With MACE-MPA-0 (machine-learned potential), we obtain for the (100) surface of Hg5Se4Te [I-4m2] (6.6 Å film) a specific surface energy of 0.1 J/m².

With r²SCAN, we obtain for a neutral N interstitial in InGaAl2N4 [P-42m] (64-atom cell, from the pure elements) an E_form of 3.9 eV.

With LDA, we obtain for a two-dimensional structure of Si3H (bromine replacing the outermost hydrogen) an E_vac − E_VBM of 5.3 eV.

With HSE06@PBE, we obtain for the hexagonal magnesium zinc oxide MgZnO2 (11-20) surface [No. 187] (3.5 Å thick film) a theoretical smallest direct gap of 4.294 eV. Experiment gives MgZnO2 (alloy, P63mc) a band gap of 4.5 eV (film).

Calculations on the trigonal Hg2SSe (11-20) surface [No. 156] (4.3 Å thick film) with PBE+D3 yield an E_vac − E_VBM of 5.5 eV.

Calculations on Rh [Fm-3m] with PBEsol+D3(BJ)-ATM yield a mean density of states in a window of roughly ±0.4 eV centred on E_F of 1.303 states/eV per atom, an isotropic shear modulus μ (Hill approximation) of 186.7 GPa, an isotropic Young's modulus in the Voigt–Reuss–Hill (VRH) scheme of 467.9 GPa, a C11 of 502.2 GPa, a C12 of 222.6 GPa and a C44 of 226.6 GPa. As measured, it has a shear modulus of 153 GPa, a Young's modulus of 379 GPa (fcc, 293 K), a C11 of 413 GPa (single crystal), a C12 of 193.5 GPa (single crystal, 300 K) and a C44 of 184 GPa (fcc, 300 K).

With optB88-vdW, we obtain for monoclinic HfSSe [No. 11] a hole effective mass m_h* harmonically averaged over directions of 0.295 mₑ.

Calculations on a two-dimensional structure of monoclinic Ga4SeS3 [No. 8] (3 ML) with r²SCAN+rVV10 yield an electron effective mass of 0.25 mₑ.

With PBE, we obtain for CuAu-ordered Ga2AsP [P-4m2] a theoretical E_gap of 0.8 eV. Experimentally, Ga2AsP (alloy, F-43m) has a band gap of 2.0 eV (300 K).

Calculations on Ge substituting for Si in Fe2Si [I4/mmm] (1 in 9) with PBEsol yield a ΔE_sub of 1.2 eV.

Calculations on the monoclinic CoNiGeSi (001) surface [No. 11] (11.7 Å thick film) with r²SCAN yield a workfunction of 4.3 eV.

With rev-vdW-DF2, we obtain for the neutral O interstitial (O_i) in trigonal HgGeSb2Te5 [No. 156] (periodic cell with 36 atoms) a maximum host-atom displacement of 0.450 Å.

With HSE03, we obtain for Li2CuMoWO8 [P1] a theoretical E_LUMO − E_HOMO of 3.012 eV and a largest single-site spin moment (m_max) of 0.760 Bohr magnetons.

With PET-OMAD-S+D3(BJ) (machine-learned potential), we obtain for Al2SeS [P63mc] a B_0 of 38 GPa.

With RPBE, we obtain for the 4H-copper (0001) surface [No. 194] (14.5 Å thick film) a mean density of states in a window of roughly ±0.2 eV centred on E_F of 0.330 states/eV per atom.

Calculations on a sheet of VGe2As [R3m] (2 layers) with LDA yield a mean density of states in a window of roughly ±0.2 eV centred on E_F of 0.556 states/eV per atom.